Computed values

Formula	Symmetry	Case	Method	Remark	Result	experiment
orthorhombic Ta₆V₂Pd	Immm, no. 71	-	DFT-PBEsol	-	mean atomic volume 16.3 Å³/atom	-
tetragonal Nb₅Te₄	I4/m, no. 87	-	DFT-PBEsol	-	mean atomic volume 21.2 Å³/atom	volume 21.63 Å³/atom (diffraction)
tetragonal PbGe₃	P4̄m2, no. 115	-	HSEsol	-	DOS within ~0.2 eV of E_F 0.047 states/eV per atom	-
orthorhombic Sc₂Fe₂Ge₃	Cmcm, no. 63	-	DFT-PBEsol	-	computed energy band gap 0.00 eV	-
monoclinic Sc₂Cr₂CSi₂	C2/m, no. 12	-	DFT-PBEsol	-	formation energy per atom -0.62 eV/atom	-
trigonal RbCrSe₂O₈	P3̄, no. 147	-	DFT-HSE06	doubtful	conduction-band effective mass 3.65 m₀	-
monoclinic Cd₄Sn₂S₃Se₃	Cm, no. 8	-	DFT-PBEsol	without LO-TO splitting	highest Γ-point phonon frequency 225 1/cm	-
rhombohedral TaCrW₂C₃	R3m, no. 160	6 GPa	MGGAC	-	DOS within ~0.2 eV of E_F 0.505 states/eV per atom	-
tetragonal Ti₂RuNi₂Ag₅	P4/mmm, no. 123	-	PET-OMat-S (machine-learned potential)	without LO-TO splitting	highest Γ-point phonon frequency 220 1/cm	-
tetragonal FeRh₄AuGa₂	P4/mmm, no. 123	(001) plane strained biaxially by -1.5%	DFT-r2SCAN	-	computed energy band gap 0.00 eV	-
cubic Hf₂CrMn	Fm3̄m, no. 225	-	DFT (LDA)	-	mean atomic volume 15.2 Å³/atom	-
trigonal ZrTaSTe₃	P3m1, no. 156	(0001) plane strained biaxially by -3%	rVV10	-	DOS within ~0.2 eV of E_F 0.671 states/eV per atom; average of the two in-plane principal stresses (tension taken as positive) -2.811 GPa	-
tetragonal Fe₂Ni₉As	P4/mmm, no. 123	5 GPa	DFT-PBEsol	-	DOS within ~0.4 eV of E_F 0.892 states/eV per atom; spin polarization near E_F -45.38 %; maximum local spin moment 2.840 μ_B; magneto-crystalline anisotropy energy per atom (positive values indicate an easy axis) 0.005 meV atom⁻¹; magnetocrystalline anisotropy constant K (K > 0 for an easy axis) 0.075 MJ/m³; orbital moment m_orb of the most strongly magnetic element 0.051 μ_B	-
hexagonal CdSe	-	uniaxial strain ∥ [11̄00]: -2.4%	MACE-MPA-0+D3(BJ) (machine-learned potential)	-	strain energy E_s 1.618 meV atom⁻¹; uniaxial stress σ (positive in tension) -0.722 GPa	-
V2NbGa2	P4/mbm	-2.4% uniaxial strain along [110]	DFT-r2SCAN	-	mean transverse normal strain 0.723 %	-
monoclinic CaMg₅Se₆	C2/m, no. 12	-	DFT-r2SCAN	-	formation energy per atom -1.59 eV/atom	-